First-principles data

- RbAgSiF6 in P312: DFT-r2SCAN single-crystal elastic constant C33 23.30 GPa, single-crystal elastic constant C44 12.86 GPa, Hill-averaged Poisson ratio 0.382, aggregate compressional wave velocity VP 3.253 km/s, S-wave velocity of the polycrystalline material 1.423 km/s, ΘD (elastic) 185.7 K
- InAl4P2Sb3 in Imm2, uniaxial strain ∥ [001]: +0.75%: DFT-HSE06 V/N 27 A^3/atom
- PtZrSi in P-62m: DFT-r2SCAN density ρ 10.59 g/cc, average nearest-neighbor distance ⟨dNN⟩ 2.577 Å, length of lattice vector a 6.588 Å, unit cell dimension c 3.934 Å, avg. NN distance at the Zr site (15 neighbors) 3.058 Å
- NbTa3Zr2N2 in P4mm: PET-OMat-S (machine-learned potential) formation enthalpy -0.9 eV/atom
- Al3Pt2 in P-3m1, uniaxial strain ∥ [0001]: +2.4%: DFT (LDA) V/N 16 A^3/atom
- RhYC in P42/mmc: DFT-PBEsol V/N 16 A^3/atom
- AgCa2SbS4 in Imma, Imma ordered phase, 62% dissimilar pairs: WC density of states within about 0.4 eV of the Fermi energy 0.327 states/eV per atom
- SnIrCoMg in F-43m, in the unit cell of MgRuIrSn: DFT-PBEsol bulk modulus B0 136 GPa
- alpha-quartz SiO2 in P3221, applied [0001]–[11-20] shear of +3%: HSE06+BSE ground-state direct-exciton binding energy 1.234 eV, refractive index at 589 nm including excitonic effects 1.595; vs experiment: unstrained SiO2 (quartz, P3121): refractive index 1.55 (visible range); unstrained SiO2 (α-quartz, P3121): exciton binding energy 0.6 eV (single crystal, approximate, absorption edge minus first exciton peak)
- AgPd2Eu2 in C2/c: HSE12 V/N 24 A^3/atom
- orthorhombic CuLa2O4, uniaxial strain ∥ [010]: +3%: DFT-r2SCAN length of lattice vector a 5.275 Å, unit-cell parameter b 13.52 Å, unit cell dimension c 5.405 Å, density ρ 6.987 g/cc, average nearest-neighbor distance ⟨dNN⟩ 2.170 Å, shortest center-to-vertex distance in the O coordination polyhedron 1.893 Å; vs experiment: CuLa2O4 (Cmce): a = 5.356 Å (X-ray powder diffraction, on the paper's own axes); unstrained CuLa2O4 (Cmce): density 7.03 g/cm³ (single crystal, annealed in N2)
- NaCrHfO4 in Pmc21: DFT-r2SCAN magnetization M 0.4 μ_B/atom
- Ag2Nb in Immm: DFT-r2SCAN density of states within about 0.2 eV of the Fermi energy 0.454 states/eV per atom, GH 31.26 GPa, E_Hill 87.55 GPa, Hill-averaged Poisson ratio 0.400, aggregate compressional wave velocity VP 4.349 km/s, S-wave velocity of the polycrystalline material 1.774 km/s
- AlFe3Ge2 in P6/mmm, ferromagnetic (0001) planes stacked antiferromagnetically: DFT-PBEsol length of lattice vector a 4.955 Å, unit cell dimension c 3.928 Å, density ρ 6.755 g/cc, average nearest-neighbor distance ⟨dNN⟩ 2.438 Å
- LuGaO3 in Cmcm: TASK calculated band-gap energy 5.1 eV
- CrGaSe3 in P21/m, spins alternating (010) planes: TM highest spin moment of any atom 2.951 μ_B
- B4SbAsP2 in Pm, applied [010]–[001] shear of +4.5%: GLLB-SC calculated smallest valence-to-conduction band gap at the same k-point 0.810 eV
- Ga2Ag2Y in I4/mmm, in the unit cell of YAg2Al2: v2-sregTM density of states within about 0.2 eV of the Fermi energy 0.481 states/eV per atom
- Ga4LaCa in F-43m, in the unit cell of CaLaAl4: DFT-r2SCAN average nearest-neighbor distance ⟨dNN⟩ 3.013 Å, avg. NN distance at the Ga site (6 neighbors) 2.850 Å
- Fe2Mn2Sc4Si3Ge in Pm, biaxially strained by +3% in the (010) plane: DFT-PBEsol magnetization M 0.4 μ_B/atom
- LiH3NBr in P21, in the unit cell of LiH3NI: DFT (LDA) calculated smallest valence-to-conduction band gap at the same k-point 3.795 eV
- AsSbSeTe2 in C2, 1 GPa: DFT-PBEsol length of lattice vector a 10.21 Å, unit-cell parameter b 7.716 Å, unit cell dimension c 7.155 Å, density ρ 6.493 g/cc, average nearest-neighbor distance ⟨dNN⟩ 2.625 Å, shortest center-to-vertex distance in the Se coordination polyhedron 2.429 Å
- C4H12I4N2 in P-1, 4 GPa: DFT-r2SCAN length of lattice vector a 6.273 Å, unit-cell parameter b 7.023 Å, unit cell dimension c 7.725 Å, density ρ 3.664 g/cc, average nearest-neighbor distance ⟨dNN⟩ 1.361 Å, shortest center-to-vertex distance in the H coordination polyhedron 1.031 Å; vs experiment: C4H12I4N2 (P-1): a = 6.515, b = 7.495, c = 8.13 Å (single crystal, 295 K, single-crystal X-ray diffraction, on the paper's own axes)
- SnZrO3 in P4mm: MACE-MPA-0+D3(BJ) (machine-learned potential) lowest optical phonon frequency at Γ (imaginary shown as negative) -93.87 cm-1